First-principles data

calcium oxide (CaO) (+0.8% isotropic strain within the (111) plane) was studied in HSE06+BSE, where its binding energy of the lowest direct exciton equals 0.489 eV, its energy of the lowest bright exciton equals 5.117 eV and its refractive index at 589 nm with excitons equals 2.044. As measured, unstrained CaO (Fm-3m) has a refractive index of 1.837 (at 600 nm).